SeTeW, 2D form, 2L, parallel, top-layer Se over bottom-layer W by RPBE (remark: doubtful) -> VBM depth below vacuum 3.94 eV
hexagonal C₂MoSi (space group P6₃mc) by LDA -> volume 11.2 Å³ per atom
trigonal Br₃Cs₂I₃V₂ (space group P3̄m1), (2+2) SL by PBEsol (remark: not the ground state) -> maximum atom-resolved spin moment 2.479 Bohr magnetons
ε-NTi₂ (space group P4₂/mnm) by PBEsol (remark: doubtful: it includes the strain energy of another functional's geometry) -> ΔEf -1.47 eV/atom; vs lab value: formation enthalpy = -397.4 kJ/mol (handbook value quoted as experimental)